| Formula | Space group | System | Theory | Calculated Eg [eV] | experiment |
|---|---|---|---|---|---|
| BaZrO3 | Imma, no. 74 | - | DD-RSH-CAM | 5.78 | BaZrO3 (cubic perovskite, Pm-3m): band gap 4.8 eV (powder, UV-visible spectroscopy) |
| Be2CuAlTe4 | I-42m | - | PBEsol | 1.44 | - |
| Mg2SnSiN4 | I-42m | -1.5% uniaxial strain along [100] | r²SCANh | 2.57 | - |
| RbLiHgF6 | P312, no. 149 | cell parameters taken from KLiHgF6 | HSEsol | 0.00 | - |
| CaSr3S4 | P4/mmm | - | PBEsol | 2.29 | - |
| MgCd2Sn | P4/mmm, no. 123 | - | LAK | 0.00 | - |
| NbPt3 | Pm-3m, no. 221 | - | LDA | 0.00 | - |
| Ba4SbTe2I | I4/mmm | - | DD-r²SCANH | 1.63 | - |